tetragonal InPt<sub>2</sub>Cr [P4/mmm], -1.2% biaxial strain in the (001) plane
functional: r2SCAN meta-GGA
lattice constant a: 4.074 Å
c lattice constant: 3.878 Å
D<sub>calc</sub>: 14.37 g/cc
⟨d<sub>NN</sub>⟩: 2.812 Å
shortest Cr–X distance (X in the first shell): 2.812 Å
longest Cr bond length in the first coordination shell: 2.881 Å

rhombohedral Pd<sub>2</sub>TiZrSi<sub>2</sub> [R3m], +1.6% biaxial strain in the (11-20) plane
functional: HSE06 hybrid DFT
lattice constant a: 4.234 Å
c lattice constant: 20.96 Å
D<sub>calc</sub>: 6.342 g/cc
⟨d<sub>NN</sub>⟩: 2.540 Å
shortest Si–X distance (X in the first shell): 2.509 Å
longest Si bond length in the first coordination shell: 3.020 Å

orthorhombic PtMo [Pmma], +0.5% uniaxial strain along [100]
functional: HSE06 hybrid DFT
N(E) within ~0.2 eV of E<sub>F</sub>: 0.405 states/eV per atom
⟨v<sub>F</sub>⟩: 5.734 10⁵ m/s
elastic strain energy: 0.675 meV per atom
uniaxial stress (tension positive): 2.748 GPa

rhombohedral Ti<sub>2</sub>ZnFeO<sub>6</sub> [R3]
functional: PBEsol+DMFT
calculated band-gap energy: 1.21 eV

hexagonal Ga<sub>2</sub>La [P6/mmm], -2% uniaxial strain along [1-100]
functional: PET-OMat-S (machine-learned potential)
remark: without LO-TO splitting
highest phonon wavenumber at q = 0 (without LO–TO splitting): 244 1/cm

rhombohedral AlNiAg<sub>2</sub>Sc<sub>4</sub> [R-3m]
functional: DFT (PBEsol)
mean atomic volume: 18.3 Å3/atom

U2Nb [I4/mmm]
functional: MACE-MPA-0 (machine-learned potential)
lowest zone-center optical phonon frequency (negative if imaginary): -53.21 1/cm

monoclinic Sn<sub>2</sub>TaS<sub>2</sub>Se<sub>4</sub> [Cm]
functional: r2SCAN+D3(BJ)
N(E) within ~0.2 eV of E<sub>F</sub>: 0.204 states/eV per atom
VRH shear modulus G: 18.70 GPa
VRH Young's modulus: 47.19 GPa
ν<sub>H</sub>: 0.262

tetragonal Bi<sub>2</sub>MgO<sub>6</sub> [P4<sub>2</sub>/mnm], +2% biaxial strain in the (001) plane
functional: r2SCANh
calculated band-gap energy: 0.75 eV
measured: Bi2MgO6 (P42/mnm): optical gap 1.8 eV (at an unstated temperature, on a degenerate n-type polycrystal)

monoclinic NiCo<sub>4</sub>Rh<sub>3</sub> [Pm]
functional: DFT (PBEsol)
total magnetic moment per atom: 1.15 Bohr magnetons per atom

Pd2In3 [P-3m1], -2.4% biaxial strain in the (0001) plane
functional: r2SCAN meta-GGA
lattice strain perpendicular to the (0001) planes: 1.739 %

rhombohedral Co<sub>3</sub>PtNb<sub>2</sub> [R-3m], -1% uniaxial strain along [1-100]
functional: MACE-MPA-0 (machine-learned potential)
elastic strain energy: 0.972 meV per atom
uniaxial stress (tension positive): -2.248 GPa

YRu3AlSn [P6/mmm]
functional: rVV10
remark: doubtful: it includes the strain energy of another functional's geometry
formation energy from the elements: -0.19 eV per atom

orthorhombic CdCa [Pnma]
functional: DFT-LDA
remark: doubtful: it relaxed to a cell whose proportions differ from the given one's by over 8%
N(E) within ~0.2 eV of E<sub>F</sub>: 0.756 states/eV per atom

trigonal MoWNbS<sub>6</sub> [P3m1]
functional: rev-vdW-DF2
mean atomic volume: 18.3 Å3/atom

tetragonal CuNi<sub>2</sub>Pd<sub>4</sub>Co [P4mm], -1% biaxial strain in the (001) plane
functional: r2SCAN meta-GGA
calculated band-gap energy: 0.00 eV

AlTi<sub>2</sub>C MAX phase, -2% uniaxial strain along [1-100]
functional: DFT (PBEsol)
N(E) within ~0.2 eV of E<sub>F</sub>: 0.347 states/eV per atom
elastic strain energy: 5.344 meV per atom
uniaxial stress (tension positive): -6.198 GPa

monoclinic Ge<sub>3</sub>SiC<sub>4</sub> [Pm]
functional: v2-sregTM
calculated band-gap energy: 0.00 eV

triclinic Sr<sub>4</sub>As<sub>2</sub>ClBr [P-1]
functional: OFR2
remark: doubtful: it includes the strain energy of another functional's geometry
configurational energy relative to the ordered P2/m structure containing 46% unlike pairs: 28.06 meV per atom

orthorhombic Pt<sub>2</sub>Mg<sub>4</sub>YSr [Amm2], -2% uniaxial strain along [100]
functional: BEEF-vdW
N(E) within ~0.2 eV of E<sub>F</sub>: 0.612 states/eV per atom

orthorhombic MnPtRu<sub>2</sub> [Pmmm]
functional: DFT (PBEsol)
mean atomic volume: 13.1 Å3/atom

tetragonal BiPd<sub>12</sub>Mn<sub>2</sub>Sb [I4/mmm], spins alternating (101) planes
functional: r2SCAN meta-GGA
N(E) within ~0.4 eV of E<sub>F</sub>: 0.638 states/eV per atom
largest on-site spin moment: 4.235 Bohr magnetons
E − E<sub>FM</sub> (FM-initialized reference): 31.90 meV per Mn atom

orthorhombic calcium tetraborate [Cmcm]
functional: r2SCAN meta-GGA
VRH shear modulus G: 116.2 GPa
VRH Young's modulus: 291.3 GPa
ν<sub>H</sub>: 0.254
longitudinal acoustic velocity (polycrystalline average): 10.40 km/s
shear sound speed (polycrystalline): 5.971 km/s

delafossite CoPtO<sub>2</sub>, -2% uniaxial strain along [1-100]
functional: r2SCAN meta-GGA
N(E) within ~0.2 eV of E<sub>F</sub>: 0.121 states/eV per atom
elastic strain energy: 3.812 meV per atom
uniaxial stress (tension positive): -6.132 GPa

monoclinic AuAgS [P2<sub>1</sub>/m]
functional: rev-vdW-DF2
mean atomic volume: 22.4 Å3/atom

rhombohedral MnCa<sub>2</sub>Br<sub>6</sub> [R-3]
functional: HLE17
total magnetic moment per atom: 0.56 Bohr magnetons per atom

tetragonal In<sub>2</sub>MgSiN<sub>4</sub> [I-42m]
functional: HSE12
calculated minimum direct energy gap: 3.037 eV

tetragonal HfBa<sub>2</sub>Se<sub>4</sub> [I4/mmm]
functional: MACE-MPA-0 (machine-learned potential)
VRH shear modulus G: 23.82 GPa
VRH Young's modulus: 61.45 GPa
elastic stiffness coefficient c<sub>11</sub>: 93.12 GPa
elastic stiffness coefficient c<sub>12</sub>: 19.67 GPa
elastic stiffness coefficient c<sub>13</sub>: 30.54 GPa
elastic stiffness coefficient c<sub>33</sub>: 91.97 GPa

Al2SSeTe [No. 1], ordered, space group P1, 62% unlike pairs
functional: r2SCAN meta-GGA
m<sub>h</sub>* (harmonic average over directions): 0.986 m_0
median photon energy hν for optical transitions: 5.868 eV
E − E(Cm ordering): -11.63 meV per atom

tetragonal CoW<sub>4</sub>Nb<sub>5</sub> [P4/mmm], +1.5% biaxial strain in the (100) plane
functional: SevenNet-0 (machine-learned potential)
remark: not the ground state
elastic strain energy: 4.550 meV per atom
avg. in-plane stress (+ = tension): 2.934 GPa

GdCo2Ge2 [No. 139], lattice parameters set to NpCo2Ge2 values
functional: DFT (PBEsol)
lowest zone-center optical phonon frequency (negative if imaginary): 122.7 1/cm

rhombohedral CoBa<sub>2</sub>B<sub>2</sub>O<sub>6</sub> [R-3m]
functional: MACE-MPA-0 (machine-learned potential)
lowest zone-center optical phonon frequency (negative if imaginary): 28.78 1/cm